Computed values

compound, space group, theory, remark, result, expt.
orthorhombic perovskite PbSrO₃(121) surface, -, band alignment in G0W0 (on r²SCAN's bands), -, ionization energy (G0W0) 7.37 eV; electron affinity χ at the G_0W_0 level 5.74 eV, -
perovskite SnCaO₃(010) surface, -, "G0W0 from r²SCAN, with the vacuum from r²SCAN", from the mean of two faces 1.5 eV apart; about 1.3 eV more on a face of like energy, ionization energy (G0W0) 7.29 eV; electron affinity χ at the G_0W_0 level 2.52 eV, "SnCaO3 (Pnma): ionisation energy 8.305 eV (film, 12 nm, in situ UPS)"
trigonal In₂SeS(0001) surface, P3m1, band alignment in G0W0 (on r²SCAN's bands), from the mean of two unlike faces, ionization energy (G0W0) 5.84 eV; electron affinity χ of the lowest-energy surface from G_0W_0 4.44 eV, -
rhombohedral TiBaO₃(10-10) surface, -, band alignment in G0W0 (on r²SCAN's bands), -, ionization energy (G0W0) 6.97 eV; electron affinity χ of the lowest-energy surface from G_0W_0 2.89 eV, TiBaO3 (phase not stated): electron affinity 3.82 eV (conduction band minimum relative to vacuum)